Relaxed structures from a DFT study of Si on Bi's site in SrBi2Ta2O9 (Cmc21)

They can include metastable forms and reference structures, such as a clean host or a free molecule. Learned potentials proposed many of the starting structures, and made any amorphous part.

A periodic cell (Bi15O72SiSr8Ta16, charge +1), relaxed in HSE06 with forces of up to 0.12 eV/Å left:
112
Lattice="0 0 -11.1166 0 11.1055 -5.5583 12.5713 -2.7764 0" pbc="T T T"
O 10.407 8.449 -15.521
O 1.644 8.391 -15.423
O 6.178 8.463 -15.124
O 12.514 3.948 -14.116
O 8.611 4.605 -14.137
O 3.859 7.339 -14.084
Ta 10.448 4.225 -14.01
Ta 2.013 6.979 -14.006
Sr 12.554 7.028 -14.006
Bi 7.456 6.71 -13.526
Bi 4.869 9.457 -13.435
Bi 5.084 3.77 -13.237
O 10.434 2.751 -12.744
O 1.939 5.548 -12.684
O 10.482 8.287 -12.736
O 1.724 2.81 -12.626
O 10.823 5.532 -12.617
O 1.632 8.33 -12.645
O 6.379 5.298 -12.327
O 6.134 8.115 -12.343
O 6.232 2.232 -12.233
O 3.857 9.388 -11.386
O 12.415 1.596 -11.281
O 3.935 4.05 -11.299
O 8.614 6.721 -11.28
O 12.534 7.187 -11.321
Sr 12.532 -1.321 -11.187
O 8.424 1.377 -11.194
Ta 10.452 1.468 -11.208
Ta 2.12 4.196 -11.212
Sr 12.539 4.18 -11.211
Ta 10.496 6.977 -11.227
Ta 2.014 9.741 -11.228
Bi 7.482 -1.427 -10.762
Si 6.826 1.659 -10.804
Bi 7.812 4.61 -10.633
Bi 4.977 7.024 -10.623
O 6.392 0.291 -10.015
O 10.417 2.93 -9.952
O 10.56 8.437 -9.956
O 2.067 0.068 -9.883
O 10.694 0.111 -9.85
O 1.712 2.849 -9.854
O 1.958 5.635 -9.92
O 10.842 5.64 -9.852
O 1.643 8.392 -9.856
O 6.653 2.85 -9.713
O 6.353 5.706 -9.565
O 6.18 8.451 -9.564
O 12.494 -1.541 -8.573
O 3.882 7.284 -8.559
O 8.578 -1.046 -8.466
O 12.507 3.961 -8.508
O 8.653 4.694 -8.495
Ta 10.447 -1.346 -8.436
Sr 12.536 1.41 -8.449
Ta 2.115 1.454 -8.443
Ta 10.504 4.224 -8.401
Ta 2.035 7.001 -8.431
Sr 12.549 7.02 -8.415
O 3.89 1.823 -8.246
Bi 5.037 3.8 -7.947
Bi 5.017 9.533 -7.883
Bi 7.672 1.074 -7.758
Bi 7.526 6.714 -7.813
O 10.407 2.734 -7.181
O 10.389 8.283 -7.194
O 1.981 0.003 -7.129
O 10.838 -0.005 -7.068
O 1.577 2.793 -7.079
O 2.007 5.552 -7.14
O 1.637 8.341 -7.085
O 10.885 5.549 -7.043
O 6.256 -0.204 -6.854
O 6.317 2.606 -6.756
O 6.246 5.401 -6.743
O 6.189 8.165 -6.687
O 3.891 3.815 -5.932
O 8.631 0.982 -5.777
O 8.62 6.579 -5.75
O 3.87 9.331 -5.8
Sr 12.553 -1.368 -5.68
O 12.518 1.688 -5.733
Ta 2.058 4.169 -5.695
O 12.523 7.261 -5.731
Ta 10.504 1.411 -5.646
Sr 12.56 4.202 -5.639
Ta 10.47 6.975 -5.648
Ta 2.068 9.766 -5.65
Bi 7.465 -1.432 -5.266
Bi 5.017 1.549 -5.187
Bi 7.482 4.335 -5.12
Bi 4.942 7.066 -5.137
O 10.393 2.886 -4.402
O 2.081 5.609 -4.365
O 1.964 0.069 -4.34
O 10.888 0.107 -4.273
O 1.673 2.837 -4.309
O 10.86 5.65 -4.281
O 6.298 0.071 -4.161
O 6.286 2.804 -3.976
O 6.23 5.676 -3.989
O 8.637 -1.03 -3.257
O 3.902 1.7 -3.047
O 12.504 -1.504 -2.854
Ta 10.477 -1.359 -2.893
Ta 2.077 1.436 -2.877
Sr 12.552 1.426 -2.854
Bi 7.625 0.979 -2.732
O 2.034 -0.005 -1.579
O 6.609 -0.389 -1.484
O 10.583 0.003 -1.487

A periodic cell (Bi15O72SiSr8Ta16, net moment 1 μB), relaxed in HSE06 with forces of up to 0.12 eV/Å left:
112
Lattice="0 0 -11.1166 0 11.1055 -5.5583 12.5713 -2.7764 0" pbc="T T T"
O 1.646 8.347 -15.471
O 10.558 8.402 -15.501
O 6.175 8.534 -15.131
O 12.52 3.94 -14.114
O 8.641 4.553 -14.141
Ta 2.043 6.975 -14.055
O 3.892 7.355 -14.093
Sr 0.006 9.766 -14.067
Ta 10.503 4.179 -14.026
Bi 7.485 6.636 -13.48
Bi 4.928 9.442 -13.448
Bi 4.876 3.708 -13.022
O 10.43 2.727 -12.746
O 1.787 2.796 -12.677
O 10.868 5.529 -12.673
O 1.969 5.585 -12.699
O 10.45 8.283 -12.75
O 1.633 8.35 -12.695
O 6.353 5.224 -12.323
O 6.217 8.12 -12.344
O 5.534 2.146 -11.713
O 8.656 0.921 -11.412
O 12.507 1.639 -11.355
O 12.564 7.232 -11.373
Sr 0.022 1.375 -11.271
Ta 10.472 1.383 -11.255
O 8.662 6.478 -11.269
Sr 0.015 6.949 -11.268
Ta 10.509 6.947 -11.262
O 3.906 9.268 -11.343
Ta 2.079 9.723 -11.3
Ta 1.999 4.205 -11.248
O 3.865 4.233 -11.181
Bi 7.43 -1.149 -10.735
Bi 4.985 7.04 -10.659
Bi 7.686 4.447 -10.582
Si 5.421 1.754 -10.13
O 10.412 2.839 -9.968
O 10.467 8.388 -9.957
O 1.965 -0.017 -9.947
O 10.904 0.032 -9.879
O 1.635 2.818 -9.914
O 1.884 5.608 -9.892
O 10.932 5.595 -9.903
O 1.669 8.372 -9.894
O 6.198 0.341 -9.752
O 6.229 8.435 -9.589
O 6.321 5.666 -9.518
O 6.334 2.909 -9.371
O 4.021 1.698 -9.242
O 8.64 -0.986 -8.552
Ta 2.109 1.395 -8.59
O 8.671 4.633 -8.586
O 3.912 7.243 -8.606
Ta 10.442 -1.35 -8.487
O 0.122 1.192 -8.459
O 12.517 3.932 -8.494
Sr 0.05 4.164 -8.456
Ta 10.527 4.183 -8.463
Ta 2.049 6.968 -8.493
Sr 0.017 9.743 -8.485
Bi 4.969 9.471 -7.936
Bi 5.091 4.084 -7.83
Bi 7.587 6.786 -7.837
Bi 7.611 1.228 -7.744
O 2.266 0 -7.194
O 10.434 2.723 -7.192
O 1.936 2.768 -7.164
O 10.436 8.308 -7.194
O 10.891 -0.035 -7.122
O 10.85 5.534 -7.103
O 2.085 5.559 -7.127
O 1.636 8.312 -7.132
O 6.329 -0.209 -6.839
O 6.339 5.418 -6.768
O 6.202 8.136 -6.774
O 6.267 2.633 -6.707
O 8.669 0.995 -5.804
Sr 0.08 1.416 -5.763
O 0.005 4.372 -5.83
O 8.642 6.631 -5.804
O 12.528 7.178 -5.821
O 3.891 9.301 -5.841
Ta 10.542 1.375 -5.695
O 4.003 3.915 -5.715
Ta 2.152 4.167 -5.713
Sr 0.014 6.926 -5.703
Ta 10.496 6.939 -5.691
Ta 2.06 9.697 -5.738
Bi 7.467 -1.333 -5.253
Bi 4.986 7.129 -5.122
Bi 5.026 1.596 -5.036
Bi 7.488 4.277 -4.988
O 2.036 0.043 -4.394
O 10.934 0.036 -4.351
O 1.709 2.804 -4.351
O 10.486 2.82 -4.41
O 2.044 5.584 -4.354
O 10.859 5.596 -4.336
O 6.338 0.081 -4.097
O 6.298 5.741 -4.003
O 6.28 2.85 -3.87
O 8.684 -0.883 -3.063
O 12.559 -1.595 -2.962
O 3.935 1.647 -3.04
Ta 10.546 -1.367 -2.924
Ta 2.08 1.391 -2.943
Sr 0.047 4.191 -2.924
Bi 7.637 0.936 -2.473
O 2.038 -0.028 -1.607
O 10.896 -0.021 -1.565
O 6.411 -0.356 -1.406

A periodic cell (Bi15O72SiSr8Ta16, charge -1), relaxed in HSE06 with forces of up to 0.16 eV/Å left:
112
Lattice="0 0 -11.1166 0 11.1055 -5.5583 12.5713 -2.7764 0" pbc="T T T"
O 10.486 8.401 -15.523
O 1.656 8.357 -15.447
O 6.203 8.519 -15.127
O 12.534 3.928 -14.142
O 8.651 4.563 -14.133
O 3.889 7.317 -14.103
Ta 10.492 4.18 -14.024
Ta 2.052 6.967 -14.027
Sr 12.565 6.972 -14.025
Bi 5.031 3.947 -13.431
Bi 7.542 6.768 -13.44
Bi 4.99 9.527 -13.439
O 10.467 2.708 -12.753
O 10.503 8.257 -12.763
O 1.963 5.52 -12.744
O 1.653 8.297 -12.659
O 1.73 2.75 -12.649
O 10.895 5.5 -12.648
O 6.451 2.805 -12.421
O 6.295 5.46 -12.306
O 6.242 8.195 -12.339
O 8.636 1.026 -11.358
O 3.94 4.109 -11.417
O 8.656 6.601 -11.379
O 12.536 1.598 -11.309
O 3.897 9.317 -11.347
O 0.007 9.962 -11.329
Sr 0.013 1.391 -11.229
Ta 10.49 1.382 -11.239
Sr 12.568 4.133 -11.216
Ta 2.119 4.171 -11.25
Ta 10.484 6.925 -11.247
Ta 2.062 9.704 -11.234
Bi 7.375 4.184 -10.759
Bi 7.446 -1.113 -10.711
Bi 5.012 7.076 -10.682
Si 5.057 1.471 -10.113
O 10.455 2.839 -9.968
O 10.525 8.384 -9.975
O 2.019 0.011 -9.938
O 10.865 0.035 -9.867
O 1.764 2.815 -9.876
O 2.016 5.61 -9.95
O 10.87 5.588 -9.87
O 1.666 8.364 -9.871
O 6.107 2.805 -9.557
O 6.261 8.416 -9.555
O 6.206 0.232 -9.519
O 6.218 5.579 -9.531
O 4.004 1.571 -8.654
O 3.895 7.271 -8.589
Ta 10.461 -1.367 -8.463
O 8.645 -0.99 -8.509
O 0.04 1.177 -8.538
Ta 2.088 1.379 -8.483
O 12.553 3.91 -8.527
Sr 0.021 4.167 -8.458
Ta 10.455 4.176 -8.46
O 8.632 4.521 -8.492
Ta 2.057 6.949 -8.455
Sr 12.556 6.957 -8.448
Bi 5.041 4.024 -7.907
Bi 7.538 6.709 -7.919
Bi 5.052 9.54 -7.92
Bi 7.56 1.207 -7.849
O 2.105 -0.059 -7.178
O 10.474 2.692 -7.193
O 2.086 5.486 -7.173
O 10.48 8.261 -7.204
O 10.906 -0.055 -7.089
O 1.772 2.727 -7.108
O 10.879 5.504 -7.091
O 1.657 8.284 -7.097
O 6.299 -0.131 -6.773
O 6.272 2.66 -6.789
O 6.287 5.412 -6.777
O 6.261 8.169 -6.774
O 8.661 0.986 -5.798
O 3.933 3.814 -5.75
O 0.002 4.394 -5.777
O 8.648 6.582 -5.843
O 12.552 7.188 -5.787
O 3.896 9.268 -5.803
Sr 0.017 1.376 -5.679
Ta 10.504 1.374 -5.689
Ta 2.102 4.154 -5.671
Sr 12.555 4.151 -5.684
Ta 10.489 6.94 -5.695
Ta 2.087 9.707 -5.696
Bi 7.524 -1.231 -5.124
Bi 5.033 1.567 -5.138
Bi 7.533 4.349 -5.103
Bi 5.019 7.146 -5.13
O 2.087 0.056 -4.398
O 10.46 2.834 -4.415
O 2.08 5.605 -4.393
O 10.907 0.041 -4.316
O 1.679 2.81 -4.318
O 10.863 5.606 -4.321
O 6.278 0.104 -4.018
O 6.293 2.871 -4.042
O 6.317 5.705 -3.993
O 8.669 -1.065 -3.08
O 3.928 1.766 -3.065
O 0.02 1.157 -2.962
Ta 10.496 -1.376 -2.915
Ta 2.099 1.399 -2.895
Sr 0.004 4.176 -2.879
Bi 7.534 1.245 -2.343
O 2.092 -0.075 -1.632
O 10.862 -0.051 -1.535
O 6.398 -0.226 -1.322

A periodic cell (Bi15O72SiSr8Ta16, net moment 1 μB), relaxed in HSE06:
112
Lattice="0 0 -11.1166 0 11.1055 -5.5583 12.5713 -2.7764 0" pbc="T T T"
O 10.496 8.395 -15.515
O 1.66 8.35 -15.449
O 6.21 8.531 -15.119
O 12.537 3.922 -14.131
O 8.648 4.549 -14.127
O 3.893 7.325 -14.108
Ta 10.495 4.174 -14.016
Ta 2.054 6.96 -14.024
Sr 12.557 6.951 -14.026
Bi 5.012 3.932 -13.406
Bi 7.533 6.78 -13.443
Bi 4.979 9.514 -13.417
O 10.46 2.701 -12.753
O 10.492 8.252 -12.763
O 1.711 2.738 -12.654
O 1.991 5.507 -12.745
O 1.655 8.291 -12.661
O 10.894 5.496 -12.65
O 6.389 2.763 -12.362
O 6.295 5.454 -12.307
O 6.239 8.189 -12.326
O 8.632 1.013 -11.366
O 3.927 3.997 -11.402
O 8.654 6.559 -11.364
O 12.531 1.597 -11.314
Ta 2.105 4.156 -11.251
O 3.901 9.304 -11.347
O 0.011 9.964 -11.339
Sr 12.567 -1.397 -11.248
Ta 10.482 1.376 -11.238
Sr 12.568 4.128 -11.219
Ta 10.484 6.923 -11.248
Ta 2.062 9.701 -11.238
Bi 7.42 -1.151 -10.775
Bi 7.42 4.261 -10.773
Bi 5.003 7.074 -10.664
O 2.019 0.013 -9.962
O 10.45 2.831 -9.966
O 2.031 5.602 -9.956
O 10.512 8.377 -9.975
O 10.864 0.02 -9.865
Si 5.188 1.527 -9.937
O 1.732 2.807 -9.882
O 10.881 5.585 -9.877
O 1.674 8.361 -9.874
O 6.167 0.231 -9.583
O 6.124 2.842 -9.56
O 6.241 5.594 -9.53
O 6.253 8.415 -9.545
O 4.003 1.57 -8.766
O 3.902 7.262 -8.577
Ta 10.425 -1.368 -8.465
O 8.622 -0.997 -8.501
O 0.064 1.159 -8.523
Ta 2.031 1.366 -8.495
O 12.555 3.908 -8.531
Sr 0.012 4.171 -8.466
Ta 10.456 4.178 -8.464
O 8.635 4.547 -8.508
Ta 2.056 6.941 -8.461
Sr 12.555 6.952 -8.451
Bi 7.558 6.731 -7.91
Bi 5.029 9.544 -7.916
Bi 7.621 1.207 -7.756
Bi 5.052 4.082 -7.846
O 2.145 -0.067 -7.196
O 10.462 2.688 -7.201
O 2.079 5.478 -7.178
O 10.483 8.259 -7.199
O 10.901 -0.063 -7.098
O 1.806 2.719 -7.115
O 10.876 5.5 -7.091
O 1.662 8.276 -7.101
O 6.297 -0.124 -6.771
O 6.28 2.672 -6.781
O 6.29 5.453 -6.762
O 6.285 8.216 -6.757
O 8.659 1.003 -5.813
O 12.566 1.606 -5.79
O 3.951 3.855 -5.754
O 8.649 6.59 -5.838
O 12.551 7.176 -5.79
O 3.9 9.296 -5.804
Sr 0.009 1.374 -5.672
Ta 10.532 1.379 -5.687
Ta 2.111 4.155 -5.673
Sr 12.559 4.151 -5.684
Ta 10.493 6.933 -5.691
Ta 2.079 9.696 -5.701
Bi 7.512 -1.248 -5.095
Bi 5.04 1.566 -5.112
Bi 7.547 4.362 -5.067
Bi 5.022 7.158 -5.116
O 2.091 0.057 -4.41
O 10.469 2.828 -4.416
O 2.071 5.602 -4.396
O 10.887 0.035 -4.32
O 1.684 2.81 -4.33
O 10.859 5.595 -4.32
O 6.268 0.101 -4.006
O 6.298 2.877 -4.016
O 6.319 5.725 -3.984
O 8.652 -1.083 -3.057
O 0.016 1.152 -2.976
O 3.924 1.767 -3.049
Ta 10.485 -1.381 -2.912
Ta 2.089 1.393 -2.901
Sr 0.003 4.169 -2.875
Bi 7.512 1.266 -2.311
O 2.093 -0.079 -1.641
O 10.859 -0.056 -1.538
O 6.329 -0.182 -1.292

A periodic cell (Bi15O72SiSr8Ta16, charge +1), relaxed in DD-RSH-CAM with forces of up to 0.21 eV/Å left:
112
Lattice="0 0 -11.1166 0 11.1055 -5.5583 12.5713 -2.7764 0" pbc="T T T"
O 10.445 8.419 -15.497
O 1.636 8.396 -15.438
O 6.159 8.485 -15.132
O 12.514 3.974 -14.125
O 8.633 4.606 -14.149
O 3.835 7.342 -14.101
Ta 10.462 4.232 -14.016
Ta 1.993 6.988 -14.014
Sr 12.549 7.038 -14.017
Bi 7.457 6.682 -13.487
Bi 4.872 9.441 -13.392
Bi 5.096 3.734 -13.153
O 10.47 2.802 -12.71
O 1.907 5.571 -12.685
O 1.629 8.346 -12.662
O 10.513 8.34 -12.708
O 1.715 2.824 -12.647
O 10.826 5.568 -12.649
O 6.411 5.257 -12.323
O 6.115 8.083 -12.338
O 6.232 2.197 -12.206
O 3.832 9.419 -11.398
O 12.421 1.592 -11.297
O 3.895 4.066 -11.306
O 8.634 6.731 -11.308
O 12.53 7.176 -11.324
Sr 12.532 -1.327 -11.201
O 8.445 1.385 -11.207
Ta 10.465 1.473 -11.216
Ta 2.081 4.206 -11.223
Sr 12.532 4.192 -11.227
Ta 10.505 6.984 -11.236
Ta 1.998 9.752 -11.236
Si 6.868 1.663 -10.802
Bi 7.496 -1.428 -10.701
Bi 7.826 4.614 -10.584
Bi 4.979 7.003 -10.576
O 6.441 0.298 -10.026
O 2.033 0.067 -9.884
O 10.715 0.093 -9.89
O 1.693 2.852 -9.873
O 10.453 2.899 -9.921
O 1.924 5.629 -9.922
O 10.832 5.625 -9.883
O 1.644 8.395 -9.873
O 10.577 8.415 -9.931
O 6.713 2.85 -9.727
O 6.376 5.724 -9.572
O 6.14 8.467 -9.577
O 12.49 -1.521 -8.582
O 3.86 7.266 -8.581
O 8.597 -1.046 -8.533
Sr 12.53 1.429 -8.461
Ta 2.078 1.461 -8.452
O 12.513 3.995 -8.526
O 8.677 4.69 -8.493
Ta 10.46 -1.334 -8.447
Ta 10.522 4.231 -8.403
Ta 2.012 7.006 -8.441
Sr 12.552 7.025 -8.431
O 3.844 1.838 -8.248
Bi 5.004 3.763 -7.885
Bi 7.525 6.682 -7.755
Bi 5.017 9.495 -7.825
Bi 7.652 1.075 -7.721
O 10.429 8.33 -7.165
O 1.935 0.024 -7.127
O 10.835 0.027 -7.103
O 1.558 2.812 -7.095
O 10.46 2.78 -7.148
O 1.968 5.571 -7.141
O 10.901 5.578 -7.073
O 1.637 8.353 -7.104
O 6.301 -0.265 -6.855
O 6.273 2.544 -6.748
O 6.281 5.348 -6.722
O 6.151 8.11 -6.683
O 3.858 3.829 -5.965
O 8.652 1.009 -5.794
O 8.649 6.588 -5.771
O 3.846 9.343 -5.809
Sr 12.55 -1.367 -5.699
O 12.521 1.677 -5.737
Ta 2.026 4.179 -5.702
Sr 12.561 4.202 -5.652
Ta 10.489 6.977 -5.653
O 12.528 7.246 -5.74
Ta 2.049 9.772 -5.655
Ta 10.511 1.416 -5.65
Bi 7.441 -1.465 -5.246
Bi 5.013 1.539 -5.112
Bi 7.465 4.314 -5.064
Bi 4.938 7.066 -5.088
O 10.431 2.856 -4.37
O 2.044 5.607 -4.365
O 1.927 0.068 -4.338
O 10.897 0.091 -4.306
O 1.674 2.838 -4.324
O 10.869 5.635 -4.31
O 6.34 0.084 -4.172
O 6.254 2.822 -3.981
O 6.26 5.705 -3.987
O 8.656 -1.023 -3.265
O 3.879 1.678 -3.044
O 12.502 -1.481 -2.869
Ta 10.504 -1.356 -2.9
Ta 2.058 1.439 -2.883
Sr 12.545 1.439 -2.874
Bi 7.662 0.89 -2.715
O 1.995 0.016 -1.575
O 6.639 -0.452 -1.487
O 10.588 0.042 -1.53

A periodic cell (Bi15O72SiSr8Ta16, net moment 1 μB), relaxed in DD-RSH-CAM with forces of up to 0.24 eV/Å left:
112
Lattice="0 0 -11.1166 0 11.1055 -5.5583 12.5713 -2.7764 0" pbc="T T T"
O 10.538 8.371 -15.505
O 6.178 8.558 -15.123
O 12.54 3.947 -14.141
O 8.667 4.509 -14.149
O 3.876 7.299 -14.147
Ta 10.514 4.174 -14.024
Ta 2.044 6.962 -14.034
Sr 12.555 6.957 -14.041
Bi 5.002 3.941 -13.356
Bi 7.526 6.783 -13.373
Bi 4.992 9.527 -13.362
O 10.504 2.728 -12.736
O 1.961 5.53 -12.739
O 10.887 5.514 -12.678
O 1.663 8.303 -12.688
O 10.53 8.281 -12.75
O 6.366 2.754 -12.345
O 6.324 5.418 -12.3
O 6.215 8.162 -12.33
O 8.652 1.039 -11.38
O 3.894 4.019 -11.427
O 8.673 6.589 -11.379
O 3.881 9.327 -11.358
O 0.009 9.949 -11.36
Sr 12.566 -1.404 -11.266
O 12.536 1.583 -11.327
Ta 2.074 4.159 -11.26
Ta 10.501 6.926 -11.258
Ta 10.5 1.375 -11.247
Sr 12.564 4.13 -11.24
Ta 2.047 9.702 -11.249
Bi 7.403 -1.147 -10.708
Bi 7.384 4.249 -10.711
Bi 4.993 7.072 -10.597
O 1.993 -0.007 -9.956
O 10.494 2.804 -9.951
O 10.554 8.353 -9.96
O 10.873 0.006 -9.896
Si 5.18 1.521 -9.926
O 1.727 2.794 -9.91
O 2.001 5.586 -9.95
O 10.884 5.573 -9.905
O 1.665 8.351 -9.903
O 6.162 0.242 -9.569
O 6.1 2.826 -9.538
O 6.24 5.604 -9.53
O 6.226 8.434 -9.54
O 3.99 1.557 -8.777
O 3.878 7.264 -8.602
Ta 10.447 -1.37 -8.478
O 8.65 -1.019 -8.532
O 0.069 1.178 -8.536
Ta 2.027 1.368 -8.506
O 12.56 3.926 -8.547
Sr 0.011 4.175 -8.482
Ta 10.467 4.181 -8.476
O 8.654 4.526 -8.537
Ta 2.03 6.946 -8.472
Sr 12.556 6.959 -8.472
Bi 5.049 4.066 -7.775
Bi 7.557 6.727 -7.849
Bi 5.029 9.526 -7.85
Bi 7.611 1.206 -7.711
O 2.106 -0.042 -7.187
O 10.506 2.721 -7.18
O 2.049 5.507 -7.172
O 10.536 8.29 -7.186
O 10.899 -0.042 -7.129
O 1.804 2.737 -7.148
O 10.883 5.518 -7.121
O 1.658 8.293 -7.128
O 6.324 -0.153 -6.765
O 6.258 2.638 -6.768
O 6.308 5.427 -6.757
O 6.273 8.196 -6.745
O 8.673 6.619 -5.872
O 8.684 1.026 -5.824
O 3.929 3.882 -5.779
O 0.002 4.36 -5.81
O 12.555 7.154 -5.799
O 3.876 9.299 -5.835
Sr 0.007 1.371 -5.699
Ta 10.548 1.378 -5.696
Sr 12.558 4.147 -5.703
Ta 2.087 4.156 -5.687
Ta 10.513 6.934 -5.702
Ta 2.059 9.694 -5.709
Bi 5.052 1.553 -5.053
Bi 5.026 7.147 -5.063
Bi 7.512 -1.254 -5.028
Bi 7.545 4.351 -5.001
O 2.056 0.035 -4.399
O 1.691 2.795 -4.359
O 10.522 2.8 -4.401
O 2.027 5.579 -4.391
O 1.661 8.338 -4.357
O 10.893 0.021 -4.348
O 10.856 5.58 -4.348
O 6.295 0.12 -3.996
O 6.277 2.899 -4.005
O 6.35 5.755 -3.983
O 8.676 -1.106 -3.073
O 3.906 1.75 -3.06
O 0.017 1.178 -2.994
Ta 10.507 -1.377 -2.922
Ta 2.071 1.393 -2.912
Sr 0.006 4.178 -2.898
Bi 7.507 1.272 -2.242
O 2.052 -0.053 -1.628
O 10.863 -0.035 -1.568
O 1.706 2.754 -1.567
O 6.357 -0.209 -1.273

A periodic cell (Bi15O72SiSr8Ta16, charge -1), relaxed in DD-RSH-CAM with forces of up to 0.23 eV/Å left:
112
Lattice="0 0 -11.1166 0 11.1055 -5.5583 12.5713 -2.7764 0" pbc="T T T"
O 1.658 8.345 -15.472
O 10.527 8.374 -15.51
O 6.168 8.552 -15.135
O 12.536 3.954 -14.151
O 8.67 4.526 -14.152
O 3.87 7.298 -14.139
Ta 10.508 4.182 -14.031
Ta 2.04 6.968 -14.036
Sr 12.564 6.975 -14.042
Bi 5.021 3.955 -13.383
Bi 7.535 6.774 -13.368
Bi 4.998 9.535 -13.383
O 10.509 2.736 -12.736
O 1.722 2.765 -12.676
O 1.935 5.544 -12.735
O 10.888 5.521 -12.675
O 1.657 8.311 -12.686
O 10.552 8.29 -12.748
O 6.433 2.801 -12.401
O 6.321 5.426 -12.299
O 6.219 8.169 -12.345
O 8.655 1.053 -11.375
O 3.907 4.117 -11.441
O 8.676 6.65 -11.401
O 3.876 9.34 -11.361
O 12.54 1.586 -11.322
Ta 2.089 4.171 -11.26
Ta 10.504 6.93 -11.255
O 0.005 9.948 -11.347
Sr 0.012 1.382 -11.249
Ta 10.509 1.383 -11.247
Sr 12.563 4.135 -11.238
Ta 2.047 9.705 -11.246
Bi 7.331 4.158 -10.712
Bi 7.43 -1.106 -10.642
Bi 5.001 7.071 -10.612
Si 5.055 1.46 -10.1
O 10.5 2.811 -9.95
O 10.567 8.361 -9.956
O 1.998 -0.007 -9.934
O 10.872 0.019 -9.898
O 1.756 2.803 -9.905
O 1.988 5.591 -9.944
O 10.869 5.577 -9.898
O 1.657 8.354 -9.9
O 6.232 8.438 -9.553
O 6.211 0.251 -9.491
O 6.075 2.795 -9.54
O 6.213 5.582 -9.529
O 3.991 1.56 -8.671
O 0.047 1.194 -8.554
O 3.87 7.27 -8.619
Ta 10.484 -1.367 -8.475
O 8.671 -1.012 -8.532
Ta 2.08 1.38 -8.495
O 12.559 3.928 -8.542
Sr 0.021 4.173 -8.474
Ta 10.464 4.18 -8.471
O 8.651 4.502 -8.511
Ta 2.03 6.951 -8.466
Sr 12.559 6.965 -8.467
Bi 7.536 6.693 -7.865
Bi 5.053 9.524 -7.857
Bi 7.551 1.205 -7.793
Bi 5.042 4.005 -7.848
O 2.069 -0.035 -7.17
O 10.514 2.724 -7.173
O 2.057 5.514 -7.165
O 10.534 8.294 -7.187
O 10.908 -0.033 -7.122
O 1.769 2.744 -7.14
O 10.889 5.522 -7.121
O 1.653 8.299 -7.124
O 6.324 -0.162 -6.761
O 6.244 2.62 -6.779
O 6.312 5.373 -6.778
O 6.238 8.134 -6.774
O 8.675 6.609 -5.88
O 8.688 1.002 -5.811
O 3.912 3.832 -5.773
O 0.006 4.375 -5.794
O 12.558 7.166 -5.793
O 3.873 9.267 -5.835
Sr 0.017 1.376 -5.704
Ta 10.524 1.376 -5.697
Sr 12.556 4.147 -5.7
Ta 2.084 4.154 -5.684
Ta 10.509 6.94 -5.705
Ta 2.069 9.706 -5.705
Bi 7.521 -1.233 -5.06
Bi 5.043 1.559 -5.08
Bi 5.022 7.141 -5.082
Bi 7.533 4.349 -5.038
O 2.051 0.036 -4.389
O 10.51 2.807 -4.397
O 2.038 5.581 -4.385
O 10.914 0.026 -4.343
O 1.681 2.796 -4.347
O 10.859 5.589 -4.349
O 6.306 0.128 -4.006
O 6.27 2.9 -4.035
O 6.343 5.736 -3.995
O 8.694 -1.08 -3.089
O 3.906 1.753 -3.075
O 0.022 1.181 -2.975
Ta 10.518 -1.37 -2.924
Ta 2.081 1.4 -2.906
Sr 0.009 4.186 -2.905
Bi 7.533 1.241 -2.27
O 2.053 -0.051 -1.621
O 10.867 -0.027 -1.564
O 6.423 -0.253 -1.3
